First-principles data

With BLYP, we obtain for N6 Nb1 Ta4 V1 (P3, trigonal) a ΔE$_f$ of -1.3 eV atom⁻¹. With r²SCAN, we obtain for substitutional Nb on the Zr site ($\mathrm{Nb_{Zr}}$) in tetragonal ZrO$_2$ (1 out of 8) a M$_{tot}$ per cell of 1 μB and a largest local spin magnetic moment μ$_{spin}$ of 0.761 μB. With PET-OMat-S (machine-learned potential), we obtain for a neutral interstitial H atom ($\mathrm{H_{i}}$) in C2 Hf3 N1 (Immm, orthorhombic) (30-atom cell, μ$_i$ = μ$_i$(pure element)) a formation energy E$_f$ of 1.3 eV. With GGA-PBE, we obtain for a sheet of HfSnSeS3 an E$_{vac}$ − E$_F$ of 6.2 eV. With GGA-PBE, we obtain for Hf1 Ni2 Si2 (100) (I4/mmm, tetragonal) (7.4 Å thick film) an average DOS within approximately ±0.2 eV of the Fermi level of 0.822 states/eV per atom. With LDA, we obtain for a neutral vacant Pt site ($\mathrm{Va_{Pt}}$) (site 3 of 3) in ordered PtGe$_{0.25}$Si$_{0.75}$ (Pmn2$_1$, orthorhombic) (simulation box of 32 atoms) an average DOS within approximately ±0.4 eV of the Fermi level of 0.259 states/eV per atom. With GGA-PBEsol, we obtain for C1 Ge1 Si2 (P$\bar{4}$m2, tetragonal) a lattice parameter along the a axis of 3.435 angstrom, a length of lattice vector c of 5.099 angstrom, a theoretical density of 3.887 g cm⁻³, a ⟨d$_{NN}$⟩ of 2.067 angstrom, a mean interatomic distance between germanium and its 2 nearest neighbouring atoms of 2.319 angstrom and a mean interatomic distance between silicon and its 2 nearest neighbouring atoms of 1.983 angstrom. Calculations on FeB-type TiSi (100) (12.9 Å thick film) with GGA-PBE yield an E$_{vac}$ − E$_F$ of 2.9 eV. With GGA-PBE, we obtain for Ni2PAsS2 (P21) a lowest zone-center optical phonon frequency (negative if imaginary) of 124.7 cm-1. Calculations on a sheet of ZrSnS2Te2 with HSE03 (remark: doubtful: this k-mesh is coarse for a metal) yield an E$_{vac}$ − E$_F$ of 5.1 eV. With GGA-PBEsol, we obtain for substitutional Cu on the Ni site ($\mathrm{Cu_{Ni}}$) (site 2 of 2) in Al6 Ir1 Ni2 Ru3 (P4mm, tetragonal) (1 out of 4) a substitution energy of 0.8 eV. With r2SCAN+D3(BJ), we obtain for As2 Ba1 Cu2 (100) (I4/mmm, tetragonal) (6.3 Å thick film) a surface formation energy of 1.1 J m-2. With GGA-PBE, we obtain for substitutional Pt on the Ir site ($\mathrm{Pt_{Ir}}$) in A15 Ti$_3$Ir (1 out of 8) a lattice parameter along the a axis of 5.015 angstrom, an average nearest-neighbor distance at the 12-coordinate dopant site of 2.819 angstrom and an atomic volume change ΔΩ/Ω$_0$ of 0.213 %. With PBE0@PBE, we obtain for S2 Sn1 (110) (I$\bar{4}$2d, tetragonal) (6.5 Å thick film) a calculated band gap E$_g$ of 3.4 eV. In experiments on bulk S2 Sn1 (P-3m1), the band gap is 2.28 eV (single crystal, XPS and inverse photoemission). With r²SCAN, we obtain for Ge1 O4 Zr1 (Cmmm, orthorhombic) a ΔE$_f$ of -2.7 eV atom⁻¹. With GGA-PBEsol, we obtain for Al1 As4 Ga4 P1 (I$\bar{4}$m2, tetragonal) a lowest zone-center optical phonon frequency (negative if imaginary) of 60.73 cm-1. Calculations on Al5 As6 Ga1 (10$\bar{1}$0) (P31m, trigonal) (18.2 Å thick film) with AM05 yield an ionization potential of 5.1 eV. With PW91, we obtain for Al1 Sb1 (110) (11.0 Å thick film) a calculated band gap E$_g$ of 0.6 eV. When bulk Al1 Sb1 (zincblende, F-43m) is measured, the band gap is 1.58 eV (300 K). Calculations on MoSeS (C2/m) with r2SCAN+D3(BJ) yield an atomic volume of 19 Å³ per atom. With PBE+D3(BJ), we obtain for a 2D slab of Ga1 In1 Se1 Te1 (P3m1, trigonal) (3 monolayers) a calculated band gap E$_g$ of 0.8 eV. Calculations on Na1 Sb1 Se1 Te1 (P2/m, monoclinic) with GGA-PBEsol yield an electron effective mass of 0.15 m0. With vdW-DF-cx, we obtain for Mo2 Re1 (100) (Fmmm, orthorhombic) (6.2 Å thick film) a surface formation energy of 3.6 J m-2. With r²SCAN, we obtain for a 2D slab of Cd2 O6 P1 Sb1 (remark: doubtful) an ionization potential of 6.5 eV. Calculations on Ba1 Cd2 P2 (11$\bar{2}$0) (P$\bar{3}$m1, trigonal) (6.7 Å thick film) with HSE06@PBE yield a calculated band gap E$_g$ of 1.1 eV. Measurements on bulk Ba1 Cd2 P2 (P-3m1) find a band gap of 1.46 eV (powder, photoluminescence).